Calculated properties

According to DFT (PBEsol), NiPt6Ga [P4/mmm] has a crystallographic density D_x of 18.80 g/cc, a mean NN distance of 2.714 Å, an a-axis lattice constant of 3.859 Å, a cell length c of 7.705 Å and a mean bond length between the Ga site and its 12 nearest neighbours of 2.739 Å.
At the LDA (VWN) level, ordered VS0.5Se1.5 [P3m1] shows a DOS near E_F (about ±0.2 eV) of 0.792 states/eV per atom, a spin polarization near the Fermi level of -14.75 % and a maximum site-projected spin moment of 0.475 μ_B.
According to SevenNet-l3i5 (machine-learned potential), Cs2PbCdBr6 [Pmm2] has a volume per atom of 39.9 Å^3/atom.
According to PBE+D3(BJ), ordered GaP0.2As0.8 [R3m] ((0001) plane strained biaxially by +1.5%) has an effective mass of electrons of 0.03 m₀.
At the DFT (PBE) level, PbZrO3 [Amm2] shows an a-axis lattice constant of 4.165 Å, a lattice parameter b of 5.926 Å, a cell length c of 6.085 Å, a crystallographic density D_x of 7.659 g/cc and a mean NN distance of 2.113 Å. Experiment gives it a = 4.134, b = 5.89, c = 5.897 Å (diffraction, on the paper's own axes). Experiment gives PbZrO3 (Pbam) a density of 8.3 g/cm³.
According to optB88-vdW, Hf3Se4Te2 [P3m1] has a calculated bandgap energy of 0.00 eV.
According to HSE06+D3(BJ), ZnIn2Se4 [I-4] ((001) plane strained biaxially by +2%, remaining dimensions unchanged) has a calculated E_g^dir of 1.933 eV. Measurements on unstrained ZnIn2Se4 (thiogallate, I-4) find a smallest direct gap of 1.82 eV (300 K, optical).
According to SevenNet-0 (machine-learned potential), Sr2Zr2O3Se3 [Pmmm] has a volume per atom of 21.8 Å^3/atom.
At the DFT-LDA level, SiS2-type BeI2 (remark: doubtful) shows a hole effective mass m_h* harmonically averaged over directions of 1.852 m₀.
At the DFT-LDA level, ordered Ti0.5Zr0.5S2 [P-3m1] ((0001) plane strained biaxially by +2.4%) shows a volume per atom of 19.8 Å^3/atom.
According to r2SCAN meta-GGA, TiNbO4 [P-4m2] (at 6 GPa) has a volume per atom of 10.0 Å^3/atom.
At the r2SCAN meta-GGA level, In3Cu5O4 [Cm] (under 3 GPa) shows an a-axis lattice constant of 5.849 Å, a lattice parameter b of 6.101 Å, a cell length c of 10.25 Å, a crystallographic density D_x of 6.592 g/cc, a mean NN distance of 1.911 Å and a shortest Cu nearest-neighbour distance of 1.783 Å.
According to r2SCAN meta-GGA, Sr2HfSnO6 [P4/mmm] has an effective mass of electrons of 0.33 m₀.
According to DFT (PBEsol), zinc-blende Sn0.5Ge0.5 has a ΔE_f of 0.03 eV per atom.
According to r2SCAN meta-GGA, Ga2ScBN4 [Pm] has a calculated bandgap energy of 2.85 eV.
At the DFT (PBEsol) level, CaHg2Sb2 [I4/mmm] (at 4 GPa) shows a volume per atom of 25.5 Å^3/atom.
According to DFT (PBE), Al2InN3 [Immm] has a lowest zone-centre optic mode frequency (negative when imaginary) of -99.77 cm^-1, an average electronic part of the relative permittivity of 6.590 and a direction-averaged n(0) of 2.567.
According to PBE+D3(BJ), ordered ZrS1.5Se0.5 [P3m1] has a hole effective mass m_h* harmonically averaged over directions of 0.297 m₀, a Voigt–Reuss–Hill shear modulus of 27.12 GPa, an E_Hill of 65.90 GPa, an elastic stiffness coefficient c11 of 129.8 GPa and an elastic stiffness coefficient c12 of 25.92 GPa.
According to DFT-LDA, InB5As6 [Amm2] has a volume per atom of 19.1 Å^3/atom.
At the DFT (PBE) level, In2CN [R-3m] (at the lattice parameters of Sc2CN) shows a DOS near E_F (about ±0.2 eV) of 0.398 states/eV per atom, a ⟨v_F⟩ of 5.326 10⁵ m/s, a Voigt–Reuss–Hill shear modulus of 101.1 GPa, an E_Hill of 264.6 GPa, an elastic stiffness coefficient c11 of 362.9 GPa and an elastic stiffness coefficient c12 of 167.7 GPa.
At the PBE+D3(BJ) level, NbPtS4 [P2/m] (under 2 GPa) shows a volume per atom of 18.0 Å^3/atom.
According to DFT (PBEsol), Cd4SSeTe2 [Pm] (+3% biaxial strain in the (001) plane, other dimensions held) has a mean NN distance of 2.673 Å, a shortest Te nearest-neighbour distance of 2.806 Å and a longest center-to-vertex distance in the Te coordination polyhedron of 2.892 Å.
At the HSE06 hybrid DFT level, ordered In0.75Ga0.25P0.75Sb0.25 [Pmm2] (shear strain of +3.38% between the [001] and [100] directions) shows a calculated E_g^dir of 0.610 eV.
According to r2SCAN meta-GGA, Na3Sb [Pmm2] (remark: doubtful) has a longest center-to-vertex distance in the Sb coordination polyhedron of 3.497 Å.
At the RPBE level, KMgP [P4/nmm] shows a ΔE_f of -0.63 eV per atom.
At the DFT (PBEsol) level, ordered In0.5GaAl0.5O3 [R3] (+1% strain along [1-100], no Poisson relaxation) shows an effective mass of electrons of 0.24 m₀.
At the DFT (PBEsol) level, Ge2Si [C2/m] ((001) plane strained biaxially by +1%) shows a volume per atom of 22.2 Å^3/atom.
At the rev-vdW-DF2 level, SnCl4 [P-43m] shows a calculated E_g^dir of 2.579 eV.
At the PBE+D3 level, a 2D sheet of GeC (uniaxial strain ε_xx = -0.8%, x ∥ shortest lattice vector) shows an E_strained − E_unstrained of 1.330 meV/atom and a uniaxial membrane stress (negative in compression) of -1.178 N/m.
At the DFT (PBEsol) level, ordered Hf0.5Zr0.5O2 [P-4m2] ((110) plane strained biaxially by +1.6%) (remark: without LO-TO splitting) shows a highest phonon wavenumber at q = 0 (without LO–TO splitting) of 646 cm^-1.
According to DFT (PBEsol), CdSiCS [P3m1] (remark: without LO-TO splitting) has a highest phonon wavenumber at q = 0 (without LO–TO splitting) of 645 cm^-1.
At the DFT (PBE) level, Li2CoCl4 [Cmmm] shows a lowest zone-centre optic mode frequency (negative when imaginary) of 98.08 cm^-1.